DFT results

* Ge (space group P4₃2₁2), substitutional tungsten dopant (site 1 of 2), 1 in 48: MACE-MPA-0 (machine-learned potential) substitution energy E_sub 3.09 eV
* Pd₂ScMg₂ (space group P3̄m1), (101̄0) facet, 11.7 Å film: r2SCAN+SOC E_vac − E_F 3.85 eV
* RhCoF₆ (space group R3̄), (112̄0) facet, 5.0 Å film: r2SCAN+rVV10 largest local spin magnetic moment μ_spin 2.968 μB
* AuNi₂La₂ (space group Cmmm): BEEF-vdW D(E) averaged from about 0.4 eV below to about 0.4 eV above E_F 0.793 states/eV per atom
* Cd2Zn2S3Se (space group P2), neutral Se vacancy, 32-atom cell, from the pure elements: DFT-HSE06 (remark: doubtful: it includes the strain energy of another functional's geometry) formation energy E_f 3.02 eV
* Ga₆PSb₃As₂ (space group C2): PBE0-1/3 E_mix (ref. Ga₆PAs₅ and Ga₆PSb₅, both C2) 32.84 meV per atom
* La2RhPdGe4 (space group Amm2): DFT-r2SCAN D(E) averaged from about 0.2 eV below to about 0.2 eV above E_F 0.466 states/eV per atom
* MnFeVGeN (space group Fmmm): SevenNet-0 (machine-learned potential) formation enthalpy -0.42 eV per atom
* Co₄RuSi₅ (space group P4/mmm), (101) facet, 11.1 Å film: DFT-PBEsol D(E) averaged from about 0.2 eV below to about 0.2 eV above E_F 0.563 states/eV per atom, near-E_F spin polarization 0.31 %, largest local spin magnetic moment μ_spin 0.652 μB
* KAgF2 (space group Pmma): optB88-vdW computed band gap 1.17 eV
* Al₄Ba₇Ge₉ (space group Fmm2), neutral missing barium atom (13-fold site), 40-atom cell, from the pure elements: DFT-r2SCAN formation energy E_f 2.52 eV
* Bi₄Y₅Se (space group I4/m), (110) facet, 6.9 Å film: DFT (LDA) E_vac − E_F 3.79 eV
* Al₂Ta₅ZrC₄ (space group P3̄m1), hafnium substituting for tantalum (site 3 of 3), 1 in 20: DFT-r2SCAN (remark: doubtful) substitution energy E_sub -0.79 eV
* Pt₂RuNb (space group P4/mmm): DFT (LDA) formation enthalpy -0.56 eV per atom
* ScAl4N5 (space group I-4m2), neutral Al interstitial, 50-atom cell: DD-r2SCANH computed maximum bandgap in the neighbourhood of the Fermi energy 1.762 eV, computed electronic gap between occupied and empty levels 1.502 eV, net μ_spin per cell 1 μB, largest local spin magnetic moment μ_spin 0.235 μB; vs measured: Sc0.20Al0.80N (wurtzite, P63mc): band gap 5.4 eV (film, optical absorption)
* VTi₂Hf₂N₅ (space group R3̄m), phosphorus substituting for nitrogen (next to 6 Hf), 20% P: DFT-PBEsol D(E) averaged from about 0.4 eV below to about 0.4 eV above E_F 0.552 states/eV per atom
* Ti3CrAl2C2 (space group P3m1): HSEsol D(E) averaged from about 0.4 eV below to about 0.4 eV above E_F 0.310 states/eV per atom
* pyrite-type SnN₂, neutral missing nitrogen atom, 24-atom cell: rVV10 (remark: doubtful) net μ_spin per cell 0.002 μB, largest local spin magnetic moment μ_spin 0.000 μB
* ZrGe₂Si₃N₈ (space group Imm2), arsenic substituting for nitrogen (next to 1 Ge and 3 Si), 1 in 16: DD-r2SCANH computed maximum bandgap in the neighbourhood of the Fermi energy 1.447 eV, computed electronic gap between occupied and empty levels 1.447 eV
* AgMgBa (space group I4/mmm): PBEsol+D3(BJ) D(E) averaged from about 0.2 eV below to about 0.2 eV above E_F 0.749 states/eV per atom
* VCo4Al5 (space group P4/mmm): DFT-r2SCAN volume 11.8 Å³/atom
* TlLi (space group Pm3̄m), (110) facet, 16.9 Å film: HISS computed band gap 0.00 eV
* Ga₂BaB₂O₇ (space group Cmcm), neutral missing gallium atom, 24-atom cell: DFT-PBEsol net μ_spin per cell 3 μB, largest local spin magnetic moment μ_spin 0.626 μB
* CdP2 (space group Pna21), W substituting for Cd, 1 in 8: PET-OMat-S+D3(BJ) (machine-learned potential) substitution energy E_sub 2.17 eV
* BaO₃ (space group Aea2), (010) facet, 3.6 Å film: DFT-HSE06 surface formation energy 0.43 J m⁻²
* Mg2Ge (space group P31m), neutral Ge vacancy (site 2 of 2), 27-atom cell: HISS D(E) averaged from about 0.4 eV below to about 0.4 eV above E_F 0.215 states/eV per atom
* CdNi₄Yb (space group F4̄3m): DFT-HSE06 D(E) averaged from about 0.4 eV below to about 0.4 eV above E_F 0.527 states/eV per atom, near-E_F spin polarization -58.61 %, largest local spin magnetic moment μ_spin 0.537 μB
* InNiNb₄C₂ (space group P6̄m2), neutral niobium interstitial, 32-atom cell, from the pure elements: OFR2 (remark: doubtful: it includes the strain energy of another functional's geometry) formation energy E_f 6.93 eV
* PuOBr (space group P4/nmm), (100) facet, 10.1 Å film: DFT-HSE06 (remark: doubtful) computed band gap 2.43 eV
* SrPdSb, (11-20) film, about 9 Å thick (on the ordered crystal's own axes), with P for the outermost Sb: DFT-PBEsol D(E) averaged from about 0.2 eV below to about 0.2 eV above E_F 0.785 states/eV per atom
* SrO2 (space group Cmcm), (100) surface, 7.7 Å film: EV93 computed band gap 1.92 eV
* CuNi₂Co (space group P4/mmm), (110) facet, 5.2 Å film: HSE12s computed band gap 0.00 eV